DFT results

optB88-vdW predicts that NiAs-type NbS (-0.75% axial strain in the [11-20] direction) has an electronic density of states near the Fermi level (within about 0.2 eV) of 0.706 states/eV per atom, a ⟨v_F⟩ of 4.975 10⁵ m/s, a strain energy of 0.435 meV per atom and a longitudinal stress in uniaxial tension (+) or compression (−) of -1.275 GPa.

PBEsol predicts that Cr3Al2B2 [Cmmm, #65] (biaxially strained by +1% in the (001) plane) (remark: not the ground state) has an electronic density of states near the Fermi level (within about 0.2 eV) of 0.662 states/eV per atom, a spin polarisation of the electronic states near the Fermi level of -13.25 %, a largest single-site spin moment (m_max) of 2.094 μ_B, a strain energy of 2.547 meV per atom and a direction-averaged in-plane stress σ_ip (positive for tension) of 3.904 GPa.

PBEsol gives TiMoCo6 [Fm-3m, #225] an electronic density of states near the Fermi level (within about 0.2 eV) of 0.996 states/eV per atom, a Hill-averaged shear modulus G_H of 153.1 GPa, an E_Hill of 386.0 GPa, an elastic stiffness c11 of 411.8 GPa, an elastic stiffness c12 of 196.8 GPa and an elastic stiffness c44 of 194.1 GPa.

SCAN predicts that SrAgAl3Ga3 [P4mm] (remark: doubtful) has an electronic density of states near the Fermi level (within about 0.2 eV) of 0.236 states/eV per atom.

TPSS predicts that ordered Sn1.5Si0.5C3 [R3m, #160] has an electronic density of states near the Fermi level (within about 0.2 eV) of 0.202 states/eV per atom.

MS0 gives BaSrCrSnO6 [F-43m] (+1.5% biaxial strain in the (001) plane) an electronic density of states near the Fermi level (within about 0.2 eV) of 0.363 states/eV per atom, a spin polarisation of the electronic states near the Fermi level of 99.99 % and a largest single-site spin moment (m_max) of 2.065 μ_B.

HSE06 gives Sr4Au3Sb [I4/mmm, #139] an electronic density of states near the Fermi level (within about 0.2 eV) of 0.464 states/eV per atom.

TM gives YIn4 [P21/m, #11] an electronic density of states near the Fermi level (within about 0.2 eV) of 0.405 states/eV per atom.

r2SCAN gives TiVN2 [R-3m, #166] (+2.4% axial strain in the [11-20] direction) an electronic density of states near the Fermi level (within about 0.2 eV) of 0.545 states/eV per atom, a ⟨v_F⟩ of 4.493 10⁵ m/s, a strain energy of 7.559 meV per atom and a longitudinal stress in uniaxial tension (+) or compression (−) of 10.45 GPa.

r2SCAN predicts that InBi2 [P6/mmm, #191] (+0.8% axial strain in the [1-100] direction) has an electronic density of states near the Fermi level (within about 0.2 eV) of 0.496 states/eV per atom.

r2SCAN predicts that Ti3Cu4 [I4/mmm] (+2.4% biaxial strain in the (001) plane, other dimensions held) has an electronic density of states near the Fermi level (within about 0.2 eV) of 0.391 states/eV per atom, a spin polarisation of the electronic states near the Fermi level of -9.48 %, a largest single-site spin moment (m_max) of 0.403 μ_B, a strain energy of 14.57 meV per atom and a direction-averaged in-plane stress σ_ip (positive for tension) of 7.028 GPa. Experimentally, unstrained Ti3Cu4 (I4/mmm) has an ordered moment of 0.17 μB (single crystal, for Ti, 5 K, single-crystal neutron diffraction).

PBEsol gives ordered In0.75Al0.25As [R-3m, #166] (remark: doubtful) an electronic density of states near the Fermi level (within about 0.2 eV) of 0.505 states/eV per atom.

optB88-vdW+SOC gives Hf2TaV3C4 [P-3m1, #164] (keeping the Ti2TaV3C4 lattice) an electronic density of states near the Fermi level (within about 0.2 eV) of 0.485 states/eV per atom, a largest single-site spin moment (m_max) of 0.690 μ_B and a largest orbital moment magnitude on any atom of 0.002 μ_B.

r2SCAN predicts that TiAu2 [I4/mmm, #139] (+3.6% shear, axes [100] and [001]) has an electronic density of states near the Fermi level (within about 0.2 eV) of 0.456 states/eV per atom, a ⟨v_F⟩ of 3.360 10⁵ m/s, a spin polarisation of the electronic states near the Fermi level of 44.10 %, a largest single-site spin moment (m_max) of 0.404 μ_B, a strain energy of 5.070 meV per atom and a τ of 2.643 GPa.

PBEsol gives ZrFeNi6 [P4/mmm, #123] an electronic density of states near the Fermi level (within about 0.2 eV) of 0.530 states/eV per atom, a spin polarisation of the electronic states near the Fermi level of -30.75 %, a Hill-averaged shear modulus G_H of 90.19 GPa, an E_Hill of 235.8 GPa, an elastic stiffness c11 of 330.1 GPa and an elastic stiffness c12 of 112.5 GPa.

LDA predicts that IrPtAg2Al4 [P4mm, #99] (+3% axial strain in the [100] direction) has an electronic density of states near the Fermi level (within about 0.2 eV) of 0.319 states/eV per atom.